Benchmark for C14H15NO2 (P-1)

Volume. In the lab it is 8.68 Å³/atom (293 K, diffraction). Calculations give 8.4 Å³/atom with r²SCAN+rVV10.